Computed values

| Crystal | Space group | System | experimental value | Theory | Result |
|---|---|---|---|---|---|
| N3 O3 Y5 | Pmm2, no. 25 | - | - | HSE06 | calculated minimum direct band gap 3.510 eV |
| COS | R3m | at 4 GPa | - | DD-r2SCANH | calculated minimum direct band gap 7.341 eV |
| C5H4F2OS2 | C2/c, no. 15 | (100)-plane biaxial strain: +1.5% | - | RS-DDH | calculated minimum direct band gap 6.431 eV |
| Os2 S1 Sb2 Te1 | P-1, no. 2 | uniaxial strain ∥ [010]: -3.6%, transverse dimensions constant | - | HSE06 | calculated minimum direct band gap 1.445 eV |
| Se2 W1 | P-6m2, no. 187 | - | Se2 W1 (1H monolayer, P63/mmc): hole mass 0.4 m_e (monolayer, doped, scanning SET compressibility); Se2 W1 (P63/mmc): smallest direct gap 1.69 eV (as the energy of the A exciton, extrapolated to 0 K, by reflectance contrast spectroscopy, on a flake 20 nm thick) | HSE06+D3 | calculated minimum direct band gap 2.078 eV; directionally averaged hole effective mass (harmonic mean) 0.869 m₀ |
| La2 Nb1 O8 Ta1 | C2, no. 5 | (100)-plane biaxial strain: -0.8% | - | HSE06 | calculated minimum direct band gap 5.583 eV |
| ordered MgS0.125Se0.875 | P3m1, no. 156 | - | - | PBE0 | calculated minimum direct band gap 4.394 eV |
| Al3 Lu2 P3 S3 | Pmm2, no. 25 | - | - | PBEsol | calculated minimum direct band gap 1.709 eV |
| F3 Xe1 | P2_1/c, no. 14 | - | - | HSE06+D3 | calculated minimum direct band gap 4.995 eV |
| C3I3N3 | R-3c | at 3 GPa | - | HSE06+D3 | calculated minimum direct band gap 3.307 eV |
| Cu1 Mg1 Rb1 Te2 | I-4m2, no. 119 | uniaxial strain ε = +3% along [110] | - | DD-RSH-CAM | calculated minimum direct band gap 3.076 eV |
| ordered Sr0.5Ca0.5F2 | P4/mmm, no. 123 | - | - | DD-RSH-CAM | calculated minimum direct band gap 13.11 eV |